Within r2SCAN, Mg3ZnO4 (Pm-3m) (at 10 GPa) is found to have a lattice constant a of 4.147 Å, a density of 4.708 g/cm³, a mean distance to the nearest neighbour of 2.074 Å, a shortest distance from Mg to its first shell of neighbours of 2.074 Å, a longest distance from Mg to its first shell of neighbours of 2.074 Å and a change in volume of -4.958 %. Within r2SCAN, Ti3AuN2 (No. 194) is found to have a lattice constant a of 3.037 Å, a lattice constant c of 18.16 Å, a density of 8.437 g/cm³ and a mean distance to the nearest neighbour of 2.197 Å. Within r2SCAN, Ba2InO3Cl (P4/nmm) is found to have a lattice constant a of 4.238 Å, a lattice constant c of 15.07 Å, a density of 5.804 g/cm³ and a mean distance to the nearest neighbour of 2.421 Å. Within r2SCAN, IrIn6 (P4/mmm) (-1% biaxial strain in the (001) plane) is found to have a lattice constant a of 4.543 Å, a lattice constant c of 8.113 Å, a density of 8.738 g/cm³, a mean distance to the nearest neighbour of 2.887 Å, a shortest distance from In to its first shell of neighbours of 2.756 Å and a longest distance from In to its first shell of neighbours of 3.374 Å. BaCu2HfS4 (No. 23) (-1.2% uniaxial strain along [100]) was studied in r2SCAN, where its lattice constant a equals 6.077 Å, its lattice constant b equals 7.559 Å, its lattice constant c equals 8.353 Å, its density equals 4.944 g/cm³, its mean distance to the nearest neighbour equals 2.343 Å and its shortest distance from Hf to its first shell of neighbours equals 2.402 Å. SnGe5C2 (No. 35) (at 4 GPa) was studied in PBEsol (remark: doubtful: the cell's symmetry or starting geometry may have kept it from a lower structure), where its lattice constant a equals 7.021 Å, its lattice constant b equals 7.375 Å, its lattice constant c equals 5.334 Å, its density equals 6.082 g/cm³, its mean distance to the nearest neighbour equals 2.151 Å and its shortest distance from Ge to its first shell of neighbours equals 2.052 Å. SnGeSeTe (No. 6) was studied in PBEsol, where its lattice constant a equals 4.192 Å, its lattice constant b equals 4.193 Å, its lattice constant c equals 6.157 Å, its density equals 6.106 g/cm³, its mean distance to the nearest neighbour equals 2.772 Å and its β of the conventional cell equals 90.13 °. LaSeCl (Pmmn) was studied in r²SCAN+D3(BJ), where its lattice constant a equals 4.739 Å, its lattice constant b equals 5.234 Å, its lattice constant c equals 7.096 Å, its density equals 4.780 g/cm³, its mean distance to the nearest neighbour equals 2.958 Å and its mean distance from Se to its 4 nearest neighbours equals 2.964 Å. WTlOBr4 (No. 12) (-0.8% biaxial strain in the (100) plane) was studied in r²SCAN+rVV10, where its lattice constant a equals 13.04 Å, its lattice constant b equals 3.752 Å, its lattice constant c equals 7.713 Å, its density equals 6.697 g/cm³, its mean distance to the nearest neighbour equals 2.443 Å and its shortest distance from Tl to its first shell of neighbours equals 3.282 Å. Within r2SCAN, scandium vanadate (No. 13) (at 3 GPa) is found to have a lattice constant a of 4.734 Å, a lattice constant b of 5.182 Å, a lattice constant c of 4.936 Å, a density of 4.421 g/cm³ and a mean distance to the nearest neighbour of 1.820 Å. When ScVO4 (I41/amd) at ambient pressure is measured, the density is 3600 kg/m³. Ta2Nb4C3N3 (No. 156) was studied in r2SCAN, where its lattice constant a equals 3.028 Å, its lattice constant c equals 16.46 Å, its density equals 10.31 g/cm³ and its mean distance to the nearest neighbour equals 2.200 Å. CaMg6Y (P4/mmm) was studied in r2SCAN, where its lattice constant a equals 6.689 Å, its lattice constant c equals 4.684 Å, its density equals 2.178 g/cm³ and its mean distance to the nearest neighbour equals 3.291 Å. Within r2SCAN, V5RuGe2 (No. 115) is found to have a lattice constant a of 4.706 Å, a lattice constant c of 4.758 Å, a density of 7.897 g/cm³ and a mean distance to the nearest neighbour of 2.420 Å. MgZn5O6 (No. 164) was studied in r2SCAN, where its lattice constant a equals 3.012 Å, its lattice constant c equals 14.74 Å, its density equals 6.415 g/cm³, its mean distance to the nearest neighbour equals 2.125 Å, its shortest distance from O to its first shell of neighbours equals 2.103 Å and its longest distance from O to its first shell of neighbours equals 2.141 Å. cadmium metaarsenate (No. 162) was studied in PBEsol, where its lattice constant a equals 4.880 Å, its lattice constant c equals 4.889 Å, its density equals 5.899 g/cm³ and its mean distance to the nearest neighbour equals 1.902 Å. In experiments on it, a = 4.827, c = 4.866 Å (293 K, diffraction). zircon-type yttrium orthophosphate was studied in r2SCAN, where its lattice constant a equals 6.891 Å, its lattice constant c equals 6.029 Å, its density equals 4.265 g/cm³, its mean distance to the nearest neighbour equals 1.667 Å and its mean distance from Y to its 8 nearest neighbours equals 2.346 Å. Measurements on it find a = 6.885, c = 5.982 Å and a density of 4.307 g/cm³ (xenotime (zircon type), 299 K, X-ray density, X-ray diffraction).